Q: What does PBEsol give for orthorhombic RbTiPO5 (Pna21) (under 2.5 GPa pressure)?
A: The maximum first-shell P–neighbour separation r_max is 1.554 Å and the (V − V0)/V0 is -2.725 %.

Q: What does r2SCAN+D4 give for trigonal UBi2O6 (P-3m1) (+1.5% (0001) biaxial strain)?
A: The average high-frequency dielectric constant is 7.024, the long-wavelength index of refraction (isotropic average) is 2.650 and the birefringence Δn (ne − no) is -0.061.

As measured, unstrained Nb (Im-3m) has a refractive index of 2.36 (at 751 nm).
Task: estimate the r2SCAN result for bcc Nb (+1.6% biaxial strain parallel to (110), zero out-of-plane strain).
Answer: R at 589 nm 52.07 %, optical constant k at λ = 589 nm 3.007, refractive index at 193 nm 0.722 and optical constant k at λ = 193 nm 2.763

Q: What does RPA@r2SCAN give for tetragonal BeSc2SiN4 (I-42m)?
A: The formation enthalpy is -1.26 eV atom⁻¹.

Task: estimate the PBEsol result for CaPbCu4O6 (Pmm2).
Answer: cell volume per atom 13.0 Å³/atom

Task: estimate the r2SCAN result for α-Hg2MoO4.
Answer: density 8.063 g/cm^3, average distance from each atom to its closest neighbor 1.912 Å, a-axis lattice constant 8.792 Å, b lattice parameter 11.77 Å, c-axis lattice parameter 4.927 Å and β (conventional cell) 115.0 deg

Task: estimate the OFR2 result for hexagonal Cd2WNbN4 (P-6m2) (under 10 GPa pressure).
Answer: cell volume per atom 11.1 Å³/atom

Task: estimate the PBEsol result for trigonal SrNb2O6 (P-31m) (under 7.5 GPa pressure).
Answer: average electron effective mass 1.40 m_0

Q: What does LDA give for tetragonal Zr5W3 (P4/mmm) (at the lattice parameters of Ta5W3)?
A: The average DOS within approximately ±0.2 eV of the Fermi level is 1.411 states/eV per atom.

Task: estimate the PBEsol+DMFT result for ScMnGe (P-62m).
Answer: maximum long-time d-shell magnetic moment in the paramagnetic phase 3.165 Bohr magnetons and largest instantaneous d-shell moment m_inst 3.404 Bohr magnetons

Q: What does B3PW91 give for rhombohedral GdTlSe2 (R-3m)?
A: The largest local magnetic moment (spin contribution) is 6.860 Bohr magnetons.

Q: What does rVV10 give for C8H8N18O8 (P-1) (+2% biaxial strain in the (001) plane)?
A: The calculated direct gap Eg,dir is 1.468 eV.

Task: estimate the r2SCAN result for tetragonal SrMoNO2 (P4/mmm).
Answer: average DOS within approximately ±0.2 eV of the Fermi level 0.219 states/eV per atom

Task: estimate the PET-OMat-S (machine-learned potential) result for rhombohedral SrBiSeS (R3m).
Answer: cell volume per atom 28.9 Å³/atom

Task: estimate the HSE06 result for tetragonal HfZrAg (I4mm).
Answer: average DOS within approximately ±0.2 eV of the Fermi level 0.326 states/eV per atom and average Fermi velocity 5.593 10⁵ m/s

Q: What does PBEsol give for monoclinic MnFeCo3PtNi2 (P2/m) (+3.6% (001) biaxial strain)?
A: The magnetic moment per atom is 1.53 μB per atom.

Q: What does r2SCAN give for monoclinic Cr5NiTe8 (P2/m)?
A: The mean first-shell distance ⟨R⟩ for the Te site is 2.775 Å.

Q: What does PBE0 give for rhombohedral Cs3TlF4 (R3m)?
A: The calculated band gap is 5.94 eV.

In the lab, CaO (Fm-3m) at ambient pressure shows a band gap of 7.0 eV.
Task: estimate the HSE06 result for CaO (Pm-3m) (at 2 GPa).
Answer: calculated band gap 4.49 eV

Task: estimate the r2SCAN result for La2NiSb (Pnma) (+1% uniaxial strain along [001]).
Answer: average DOS within approximately ±0.4 eV of the Fermi level 0.744 states/eV per atom, strain-induced change in total energy 0.459 meV per atom and tension-positive uniaxial stress 0.479 GPa

Q: What does r2SCAN give for trigonal Pb3SSe2 (P-3m1) (-0.75% (0001) biaxial strain)?
A: The cell volume per atom is 28.3 Å³/atom.

Task: estimate the r2SCAN+D3(BJ)-ATM result for tetragonal ZrTaNbSb (I4/mmm).
Answer: average DOS within approximately ±0.2 eV of the Fermi level 0.633 states/eV per atom

Q: What does G0W0+BSE give for CsLiZrF6 (P312) (+3% biaxial strain in the (0001) plane, other dimensions held)?
A: The binding energy of the lowest zero-momentum exciton is 3.846 eV, the E_opt (first bright exciton) is 7.779 eV and the n_BSE(589 nm) is 1.440.

Q: What does LDA give for hexagonal MnCN2 (P63/mmc) (at the lattice parameters of CoCN2)?
A: The average DOS within approximately ±0.2 eV of the Fermi level is 0.527 states/eV per atom, the spin polarization near EF is -48.62 % and the largest local magnetic moment (spin contribution) is 1.907 Bohr magnetons.

Q: What does r2SCAN give for Mo2InGaO8 (Imm2)?
A: The average DOS within approximately ±0.4 eV of the Fermi level is 0.237 states/eV per atom, the spin polarization near EF is 80.13 % and the largest local magnetic moment (spin contribution) is 1.233 Bohr magnetons.

Q: What does mBEEF give for tetragonal ScTa2Ga4 (I4/mmm) (-0.75% (001) biaxial strain)?
A: The average DOS within approximately ±0.2 eV of the Fermi level is 0.363 states/eV per atom.

Task: estimate the BLYP result for tetragonal NiBiNO (P4/nmm) (under 12 GPa pressure).
Answer: average DOS within approximately ±0.2 eV of the Fermi level 0.242 states/eV per atom

Q: What does r2SCAN give for IrCo (Pm-3m) (remark: not the ground state)?
A: The formation enthalpy is 0.10 eV atom⁻¹.

Task: estimate the PBEsol result for orthorhombic Sc2TiGe (Cmcm) (remark: doubtful: it relaxed to a cell whose proportions differ from the given one's by over 8%).
Answer: average DOS within approximately ±0.2 eV of the Fermi level 1.186 states/eV per atom, spin polarization near EF -31.44 %, Hill-averaged shear modulus GH 32.67 GPa, Young's modulus (Voigt–Reuss–Hill average) 87.49 GPa, largest local magnetic moment (spin contribution) 0.689 Bohr magnetons and ν (Hill average) 0.339

Experimentally, C12H6Se6 (C2/c) at ambient pressure has a volume of 16.01 Å³/atom (295 K, diffraction).
Q: What does r2SCAN+D3(BJ) give for monoclinic C12H6Se6 (C2/c) (under 6 GPa pressure)?
A: The cell volume per atom is 11.8 Å³/atom.

Q: What does r2SCAN give for SnGe5 (Cm)?
A: The β (conventional cell) is 105.9 deg.

Task: estimate the HSE06 result for monoclinic Mg2TaN3 (C2/c) (-1.5% [010] uniaxial strain).
Answer: calculated band gap 2.66 eV